DFT results

HfFeF6 (#166) by MS-PBEl → total magnetic moment per atom 0.50 μB/atom
PbMn (#198) by PET-OMat-S (machine-learned potential) → V/N 21.4 Å³ per atom
ZnPdPtHf (#119) by HSE06 → density of electronic states g(E) within roughly 0.2 eV on either side of the Fermi level 0.171 states/eV per atom, mean Fermi speed 3.322 10⁵ m/s, Voigt–Reuss–Hill shear modulus 56.00 GPa, Young's modulus (Voigt–Reuss–Hill average) 152.0 GPa, second-order elastic constant C11 199.3 GPa, second-order elastic constant C12 159.5 GPa
Sn2SiGeSe8 (#2) by r²SCAN+D3(BJ) (remark: doubtful) → mh* (harmonic average over directions) 0.437 m₀
ZnRbKSe2 (#46) by GGA-PBEsol (remark: doubtful) → mh* (harmonic average over directions) 1.627 m₀
ScNaSe2 (#164) by PET-OMat-S (machine-learned potential) → formation energy -1.57 eV/atom
Mo2NbSi6 (#21) by r²SCAN → wavenumber of the lowest-lying optical phonon at the Brillouin zone centre (negative if imaginary) 182.1 1/cm
Cr2MnSe4 (#2), -3% biaxial strain in the (001) plane by r²SCAN (remark: doubtful) → E_strain 15.63 meV atom⁻¹, avg. in-plane stress (+ = tension) -4.253 GPa
PdAg3 (#221), on the lattice of Ag3Cu by GGA-PBEsol (remark: doubtful) → density of electronic states g(E) within roughly 0.2 eV on either side of the Fermi level 0.279 states/eV per atom, mean Fermi speed 8.876 10⁵ m/s
CuZr2Sc2 (#139) by HSE06 (remark: doubtful: it includes the strain energy of another functional's geometry) → formation energy -0.06 eV/atom
AlPt2In (Cmcm), on the lattice of MgPt2In by r²SCAN → density of electronic states g(E) within roughly 0.2 eV on either side of the Fermi level 0.355 states/eV per atom
Ca4MgTe3S2 (Imm2) by MS-PBEl (remark: doubtful: the cell and its end members may not have kept one structure) → E_mix (ref. Ca4MgS5 and Ca4MgTe5, both Immm) 55.63 meV atom⁻¹
SiGe (P3m1), +4.5% biaxial strain in the (0001) plane, other dimensions held by GFN1-xTB (tight binding) (remark: without LO-TO splitting) → ω_max(Γ) 295 1/cm; vs expt.: Si0.5Ge0.5 (diamond-type random alloy, Fd-3m): highest zone-centre phonon 490 cm⁻¹ (film, 300 K, Raman scattering)
In3Au2CuNi3Pd3 (#2) by mBEEF (remark: doubtful: the average over energy may be far from the value at the Fermi level itself, and can even change the other way) → density of electronic states g(E) within roughly 0.4 eV on either side of the Fermi level 0.418 states/eV per atom
In2K3Br5 (#139) by r²SCAN → mh* (harmonic average over directions) 0.445 m₀
YZr3 (P-6m2) by HISS+SOC → density of electronic states g(E) within roughly 0.2 eV on either side of the Fermi level 0.756 states/eV per atom, mean Fermi speed 3.259 10⁵ m/s